In5PS4Cl2 (Amm2) was studied in RPBE (remark: doubtful: it includes the strain energy of another functional's geometry), where its ΔH_f equals -0.44 eV atom⁻¹. Within DFT-PBE, fluorite-type PtGa2 (#225) (+0.8% biaxial strain in the (001) plane) is found to have a N(E) within ~0.2 eV of E_F of 0.422 states/eV per atom, a mean Fermi velocity ⟨v_F⟩ of 9.812 10⁵ m/s, a ΔE vs. the undeformed cell of 0.474 meV atom⁻¹ and a mean in-plane stress σ_∥ (positive = tensile) of 0.645 GPa. ordered LiGa0.5Al0.5O2 (#12) was studied in DFT-PBEsol, where its B_0 equals 141 GPa. Within DFT-r2SCAN, vanadium silicide (VSi) (#38) is found to have a N(E) within ~0.2 eV of E_F of 0.507 states/eV per atom and a mean Fermi velocity ⟨v_F⟩ of 4.699 10⁵ m/s. Within PET-OMAD-S (machine-learned potential), Hf3As2S3 (#189) (remark: without LO-TO splitting) is found to have a top zone-centre optical mode of 395 1/cm. Within PET-OMAD-S (machine-learned potential), Al4AsP3 (P-43m) (remark: without LO-TO splitting) is found to have a top zone-centre optical mode of 420 1/cm. 1T-platinum ditelluride was studied in PBE+D3(BJ), where its density of states at the Fermi level equals 0.452 states/eV per atom. Within DFT (LDA), ordered Mo0.75W0.25Si2 (#71) (remark: doubtful: it includes the strain energy of another functional's geometry) is found to have a ΔH_f of -0.56 eV atom⁻¹. cesium indium telluride (CsInTe3) (#14) was studied in DFT-PBEsol, where its calculated band gap equals 1.05 eV. Within DFT-PBE, Cd3B2Pb3C2 (P-6m2) (at 8 GPa) is found to have a N(E) within ~0.2 eV of E_F of 0.354 states/eV per atom. In the lab, SiC (R3m) shows a volume of 10.33 Å³/atom (diffraction). silicon carbide (SiC) (#194) was studied in non-SCC DFTB (tight binding), where its mean atomic volume equals 11.5 Å³ per atom. Within rSCAN, ordered Sn0.25Ge0.75 (#156) is found to have a calculated band gap of 0.00 eV. Within DFT-PBEsol, Ni3In2PBr (R3m) (remark: without LO-TO splitting) is found to have a top zone-centre optical mode of 430 1/cm. Within PET-MAD-S 1.6 (machine-learned potential), intermetallic W3Ta5 (#10) (+4.5% shear strain between [001] and [010]) is found to have a ΔE vs. the undeformed cell of 5.268 meV atom⁻¹ and a shearing stress (τ) of 2.263 GPa. Within DFT-PBEsol, a sheet of zirconium ditelluride (ZrTe2) (+1.5% biaxial strain in its plane) (remark: doubtful) is found to have a ΔE vs. the undeformed cell of 2.710 meV atom⁻¹. Measurements on unstrained BaTiO3 (cubic, Pm-3m) find a Young's modulus of 120 GPa (ceramic, above Tc), a C11 of 214 GPa, a C12 of 140 GPa and a C44 of 119 GPa. Measurements on unstrained BaTiO3 (tetragonal, P4mm) find a shear modulus of 67 GPa (293 K, polycrystal average from single-crystal data). Within DFT-PBEsol, BaTiO3 (Pm-3m) (on the lattice of PbTiO3) is found to have a Hill shear modulus of 132.9 GPa, a polycrystalline Young's modulus (Hill) of 331.3 GPa, a second-order elastic constant C11 of 386.0 GPa, a second-order elastic constant C12 of 134.1 GPa and a second-order elastic constant C44 of 137.7 GPa. Within DFT (LDA), lead scandium zirconium oxide (PbSc2ZrO6) (#155) (remark: doubtful: it includes the strain energy of another functional's geometry) is found to have a ΔH_f of -3.33 eV atom⁻¹. Within DFT-PBEsol, In7P6As (#8) is found to have a ΔH_f of -0.21 eV atom⁻¹. calcium osmium oxide (CaOsO3) (#140) was studied in DFT-PBE, where its mean atomic volume equals 12.0 Å³ per atom. Within DFT-PBEsol, tantalum niobium nitride (TaNb5N6) (#44) is found to have a ΔH_f of -1.38 eV atom⁻¹. yttrium indium nitride (Y3InN4) (#65) was studied in CHGNet 0.3.0 (machine-learned potential), where its B_0 equals 145 GPa. intermetallic Sn3Bi2 (#224) was studied in DFT-PBE, where its ΔH_f equals 0.22 eV atom⁻¹. copper manganese iron sulfide (CuMn4FeS8) (#216) was studied in MACE-MPA-0 (machine-learned potential), where its mean atomic volume equals 16.2 Å³ per atom. SbB3N4 (#25) (on the lattice of AlB3N4) was studied in GFN1-xTB (tight binding) (remark: doubtful: it relaxed to a cell whose proportions differ from the given one's by over 8%), where its calculated band gap equals 0.00 eV. TaWS2Se2 (#156) was studied in vdW-DF2 (remark: doubtful: it includes the strain energy of another functional's geometry), where its ΔH_f equals -0.68 eV atom⁻¹. Within EAM (force field), intermetallic Fe2CoPd (#123) (+0.8% uniaxial strain along [100]) is found to have a mean atomic volume of 12.3 Å³ per atom. SnGe2O6 (#21) was studied in MACE-MPA-0+D3(BJ) (machine-learned potential), where its mean atomic volume equals 18.4 Å³ per atom. Ge4SnC3 (P3m1) was studied in PET-OMat-S (machine-learned potential), where its second-order elastic constant C44 equals 49.01 GPa. Al8P4Sb3As (R3m) (-4.5% biaxial strain in the (0001) plane) was studied in DFT-PBEsol, where its calculated band gap equals 0.00 eV. Within DFT-r2SCAN, ordered Ga0.75Al0.25N (#12) (remark: doubtful) is found to have a directionally averaged hole effective mass (harmonic mean) of 0.791 m₀. CdZn5S6 (P3m1) (+2% biaxial strain in the (0001) plane) was studied in DFT-PBE, where its mean atomic volume equals 21.7 Å³ per atom. As measured, YAs (Fm-3m) at ambient pressure has a volume of 24.21 Å³/atom (diffraction). NaCl-type yttrium arsenide (at 1.5 GPa) was studied in DFT-r2SCAN, where its mean atomic volume equals 24.3 Å³ per atom.